Computed values

| Crystal | Space group | Functional | Volume [Å³ per atom] | measured |
|---|---|---|---|---|
| Rb2MgSnO4 | I-4 | r²SCAN | 18.2 | - |
| La2NdCuAl2O9 | P2/c | r²SCAN | 11.0 | - |
| wurtzite BeS | - | r²SCAN | 14.5 | - |
| CsBeAl2SbTe3 | C2221 | HSE06+D3 | 29.5 | - |
| CaHf2N3 | Fddd | r²SCAN | 12.3 | - |
| Pt2BiSb | P-6m2 | rev-vdW-DF2 | 22.3 | - |
| K3NiO2 | P41212 | r²SCAN | 20.8 | volume 21.34 Å³/atom (diffraction) |
| NiCu11Ge4 | P21/m | HSE06 | 12.6 | - |
| Be7Ge8SiP16 | P-4 | r²SCANh | 17.5 | - |
| PdHfS2 | P3m1 | r²SCAN+rVV10 | 19.0 | - |
| Ca10Ti9H4O26 | Pm | r²SCANh | 11.4 | - |
| NdYB2N4 | P1 | r²SCAN | 11.7 | - |